Compound  Symmetry  System  Method  Result  experiment
FeB-type LaSi  Pnma  -  r2SCANh  volume 25.8 Å³/atom  volume = 25.16 Å³/atom (diffraction)
triuranium silicide  I4/mcm, no. 140  -  RPBE  net magnetic moment 0.00 μB/atom  -
beryllium hexaaluminate  P2_1/c, no. 14  -  B3LYP  formation energy -3.35 eV/atom  BeAl6O10 (phase not stated): formation enthalpy = -1344.9 kcal/mol, or -3.4306 eV/atom (298 K)
CsVO3  Pbcm  -  PBE+D3  volume 19.5 Å³/atom  volume = 19.11 Å³/atom (diffraction)
Co2Al5  P6_3/mmc, no. 194  -  r2SCAN+D3  formation energy -0.42 eV/atom  formation enthalpy = -294 kJ/mol (ε)
BaCuSeF  P4/nmm, no. 129  -  BEEF-vdW  volume 21.5 Å³/atom  -
BiSeI  Pnma  -  r2SCAN+D4  lattice constant a 8.858 Å; lattice constant b 4.237 Å; lattice constant c 10.764 Å  a = 8.697, b = 4.221, c = 10.574 Å (293 K, diffraction, on the paper's own axes)
zinc-blende GaN  F-43m  -  AM05  volume 11.4 Å³/atom  GaN (P63mc): volume = 11.52 Å³/atom (diffraction)
cubic Laves phase NbCr2  -  -  PET-OMat (a learned potential that was trained on PBE), at its own relaxed structure and not DFT's  volume 14.0 Å³/atom  volume = 14.13 Å³/atom (diffraction)
scheelite gadolinium lithium fluoride  -  -  vdW-DF2  elastic constant C33 142 GPa; elastic constant C44 35.9 GPa; elastic constant C66 27.2 GPa  -
AgTaO3  R3c  on the r2SCAN structure  PBE0  calculated band gap 4.19 eV  -
CeWO4Cl  Pc, no. 7  -  B3LYP  net magnetic moment 0.14 μB/atom  -
BaMn2P2  I4/mmm  -  revPBE  spin moment of Mn 3.13 μB  ordered moment = 4.2 μB (ThCr2Si2-type tetragonal, powder, for Mn, neutron diffraction)
Cr2GaC  P63/mmc  -  PBE  bulk modulus 168 GPa  bulk modulus = 188 GPa (MAX phase)
Ti3O5(OH)2  C2/m  on the r2SCAN+rVV10 structure  LC-ωPBE  calculated band gap 10.34 eV  Ti3O5(OH)2 (layered trititanate, C2/m): band gap = 3.65 eV (nanostructure, UV-vis diffuse reflectance)
tetragonal TlInSe2  I4/mcm  -  r2SCAN, Reuss's bound, as under hydrostatic pressure  bulk modulus 27 GPa  -